DFT results

crystal	space group	case	theory	remark	result	measured
ordered In0.25Ga0.75N	Cm	-	DD-RSH-CAM	-	computed band gap energy E_g from DD-RSH-CAM 2.44 eV	In0.25Ga0.75N (alloy, wurtzite, P63mc): band gap = 2.71 eV (film, spectroscopic ellipsometry)
CuCdGaTe3	Cm	-	HSE	-	cell volume per atom 30.1 Å³ per atom	-
MgZn23Ga24O24N24	Cm	-	r²SCAN	-	magnetic moment per atom 0.00 μB/atom	-
LiNiN (110) surface	P4/mmm	-	r²SCAN	-	E_surf 0.36 J/m²	-
Sb(BF4)F4	Cmcm	-	DD-r²SCANH with spin-orbit coupling	-	computed band gap E_g 11.36 eV	-
brannerite-type MgV2O6 (111) surface	-	-	r²SCAN+rVV10	-	E_surf 0.95 J/m²	-
Zn2AsN3	Cmc21	-	r²SCAN+rVV10	-	magnetic moment per atom 0.00 μB/atom	-
SiSe2	I-42d	-	r²SCAN+rVV10	-	magnetic moment per atom 0.00 μB/atom	-
HgIn4Te2Se	P2/m	neutral Se monovacancy, Se-rich conditions	r²SCAN+rVV10	-	ΔE_f 1.68 eV	-
chalcopyrite MgSnSb2	-	spin-paired calculation	r²SCAN+rVV10	-	cell volume per atom 34.3 Å³ per atom	-
NbBr4Cl	P-1	-	HSE	-	computed direct gap E_g^dir 2.59 eV; computed band gap in the presence of spin-orbit coupling 2.46 eV	-
Sr14Sn3As12	R3	-	an optimally tuned hybrid with spin-orbit coupling	-	computed band gap E_g 1.63 eV	-
Mg2CdZnS4	I-42m	-	r²SCANh	-	ΔH_f -1.30 eV/atom	-
cinnabar (HgS)	P3_221	-	G0W0@r²SCAN, before the exciton	-	computed QP gap E_g (G₀W₀, no e–h interaction) 2.37 eV	-
Mn3TeO6	R-3	-	r²SCAN	-	mass per unit volume 5.36 g/cc; energy relative to competing phases 125 meV atom⁻¹; cohesive energy E_c 4.58 eV/atom	density = 5.31 g/cm³ (Mg3TeO6 type, X-ray density)
Tl2SnSe4	P2_1/c	-	HSE	-	computed band gap E_g 2.03 eV	-
TmAgS2	I4_1md	-	HSE06 with spin-orbit coupling where it matters, at 300 K	without spin-orbit coupling	hole density-of-states effective mass (HSE06) 1.88 m_0	-
CaScBi	I4/mmm	-	r²SCAN+rVV10	-	equilibrium crystal shape (ECS) elongation 1; equilibrium crystal shape (ECS) flatness 1.483; percentage of total facet area from the dominant form in the equilibrium morphology 52 %; average surface energy of the equilibrium crystal shape 0.74 J/m²; ΔE_f (5 nm particle) -0.655 eV/atom; equilibrium morphology sphericity 0.88	-
Zr3N2	R-3m	-	r²SCAN	-	shear modulus 105 GPa; elastic modulus 267 GPa	-
SmInS3	Pmc2_1	-	r²SCAN	4f moments left out	magnetic moment per atom 0.00 μB/atom	-
NaSi	C2/c	-	G0W0@r²SCAN	-	computed E_g,dir − E_g (G0W0, no excitonic effects) 0.08 eV	-
CsVTe2	C2/c	-	r²SCAN	the magnetic order is undecided	largest site-resolved magnetic moment 1.98 Bohr magnetons; μ_0M 0.14 T; FM stabilisation energy against the most favourable competing order 1 meV per magnetic atom	-
LaMo6Se4S4	P1	-	r²SCAN	-	computed band gap E_g 0.00 eV	-
K3Mg2Cl7 (100) surface	I4/mmm	-	r²SCAN+rVV10	-	E_surf 0.30 J/m²	-